HSE06+D3(BJ) gives LuH2I (R-3m) (remark: without LO-TO splitting) an ω_max(Γ) of 1263 cm-1.
GGA-PBEsol predicts that YAgSSe (Cmm2, no. 35) (under uniaxial strain of +1.5% in the [010] direction) (remark: without LO-TO splitting) has an ω_max(Γ) of 303 cm-1.
PET-MAD-S 1.6 (machine-learned potential) gives SrLaIr₂P₂ (P-3m1, no. 164) (remark: without LO-TO splitting) an ω_max(Γ) of 302 cm-1.
PET-OMat-S (machine-learned potential) gives c-Zr3N4 (I-43d) (-0.5% biaxial strain in the (110) plane) (remark: without LO-TO splitting) an ω_max(Γ) of 638 cm-1.
HSE gives YGa₂AlAs₄ (I-42m, no. 121) (remark: without LO-TO splitting) an ω_max(Γ) of 340 cm-1.
r2SCAN+D3(BJ) predicts that antimonselite (Sb₂Se₃) ((010)-plane biaxial strain: -3%) (remark: without LO-TO splitting) has an ω_max(Γ) of 228 cm-1. Experiment gives unstrained Sb2Se3 (orthorhombic Pbnm, Pnma) a highest zone-centre phonon of 213.3 cm⁻¹ (single crystal, Raman spectroscopy).
GGA-PBEsol gives CrC₂ (P6/mmm, no. 191) (in the unit cell of CrB₂) (remark: without LO-TO splitting) an ω_max(Γ) of 391 cm-1.
GGA-PBEsol gives Cu₅Ge (R32, no. 155) ((0001)-plane biaxial strain: +0.8%) (remark: without LO-TO splitting) an ω_max(Γ) of 249 cm-1.
PET-OMat-S (machine-learned potential) predicts that SrLaCo2N2 (P-4m2) (remark: without LO-TO splitting) has an ω_max(Γ) of 770 cm-1.
PET-MAD-S 1.6 (machine-learned potential) predicts that NbWRuC3 (Amm2) (remark: without LO-TO splitting) has an ω_max(Γ) of 594 cm-1.
PET-OMAD-S (machine-learned potential) gives pyrite-type SnN₂ (remark: without LO-TO splitting) an ω_max(Γ) of 871 cm-1.
GGA-PBEsol predicts that LiTiRhPb (F-43m) (on the lattice of LiZrRhPb) (remark: without LO-TO splitting) has an ω_max(Γ) of 350 cm-1.
HSE predicts that Hf2MoPd (P4/mmm) (remark: without LO-TO splitting) has an ω_max(Γ) of 210 cm-1.
HSE gives LaScNi₂Sn₂ (P-3m1, no. 164) (under 2 GPa) (remark: without LO-TO splitting) an ω_max(Γ) of 240 cm-1.
r²SCAN predicts that CuTlGeS₄ (I-4, no. 82) (remark: without LO-TO splitting) has an ω_max(Γ) of 380 cm-1.
r²SCAN predicts that ScNi₄Cu (F-43m, no. 216) (under 4 GPa) (remark: without LO-TO splitting) has an ω_max(Γ) of 413 cm-1.